Computed values

Crystal, Space group, Case, Theory, Remark, Result, expt.
Ga2Al3As4Sb, R3m, "(11-20) surface, 4.1 Å film", GGA-PBEsol, -, theoretical smallest direct gap 1.742 eV, -
zinc blende GaN, "F-43m, No. 216", "neutral gallium vacancy, calculated in a cell of 32 atoms", GGA-PBEsol, -, net spin moment of the cell 3 μB; largest spin moment on one atom 0.444 μB, -
calcite-type AlBO3, -, "germanium-on-boron substitution, 1 in every 8 substituted", SCAN, -, net spin moment of the cell 1 μB; largest spin moment on one atom 0.405 μB, -
(100) Cu3InO2 surface, "P2, No. 3", slab thickness = 13.7 Å, GGA-PBE, -, mean distance to the nearest neighbour 1.926 Å; distance between the film's outermost nuclei 12.06 Å; shortest distance between two atoms 1.817 Å, -
C3NbTa3, "R3m, No. 160", "tin-on-tantalum substitution (site 1 of 3), Sn doping level: 8.33%", GGA-PBEsol, -, density of states within about 0.4 eV of the Fermi level 0.346 states/eV per atom, -
ZnWO4, P2/c, "(001) surface, 10.0 Å film", GGA-PBEsol, -, electron affinity 4.75 eV, -
Na2MnCl4, Pbam, -, SevenNet-0 (machine-learned potential), -, volume 23.2 Å³ per atom, volume 22.66 Å³/atom (diffraction)
(11-20) CaSSrTe surface, "R3m, No. 160", slab thickness = 6.6 Å, PBE0@PBE, -, theoretical smallest direct gap 2.829 eV, -
NbOSe, "P63mc, No. 186", "sheet, 1L", GGA-PBE, doubtful, work function 5.32 eV, -
infinite-layer CaCuO2, -, -, WC, -, density of states within about 0.4 eV of the Fermi level 0.202 states/eV per atom, -
TiO2, Pnma, "(010) surface, 9.4 Å film", GGA-PBE, -, mean distance to the nearest neighbour 1.831 Å; distance between the film's outermost nuclei 8.136 Å; shortest distance between two atoms 1.789 Å, -
AlN, -, sheet, revPBE, -, ionization potential 5.37 eV, -